When Y2GeO5 (P21/c) is calculated with r²SCAN, the pressure derivative of the band gap is 33.0 meV/GPa, the calculated bandgap volume deformation potential α_V is -3.76 eV, the calculated derivative of the smallest direct gap with respect to ln V is -2.47 eV and the bulk modulus is 114 GPa.

In experiments on ScBO3 (R-3c), the bulk modulus is 166 GPa (synchrotron powder XRD in a diamond anvil cell at room temperature). When calcite-type ScBO3 is calculated with r²SCAN, the pressure derivative of the band gap is 26.7 meV/GPa, the calculated bandgap volume deformation potential α_V is -4.55 eV, the calculated derivative of the smallest direct gap with respect to ln V is -4.55 eV and the bulk modulus is 170 GPa.

We ran r2SCAN+rVV10 on Sr6Bi2AsP (P21/c, monoclinic) and found that its pressure derivative of the band gap is 66.2 meV/GPa, its calculated bandgap volume deformation potential α_V is -2.21 eV, its calculated derivative of the smallest direct gap with respect to ln V is -2.21 eV and its bulk modulus is 33.4 GPa.

When NiCoP2O7 (C2, monoclinic) is calculated with r2SCAN+U, the pressure derivative of the band gap is -3.1 meV/GPa, the calculated bandgap volume deformation potential α_V is 0.45 eV, the calculated derivative of the smallest direct gap with respect to ln V is 0.64 eV, the volume dependence of the magnetic moment, ∂ln m/∂ln V is 0.03 and the bulk modulus is 145 GPa.